How well do first-principles methods describe LaCo2As2 (I4/mmm)?

### Lattice constant a
| source | value | notes |
|---|---|---|
| PBEsol | 4.028 Å | calculated |
| PBE | 4.062 Å | calculated |
| lab | 4.044 Å | 298 K, diffraction |
| lab | 4.054 Å | 295 K, powder X-ray diffraction |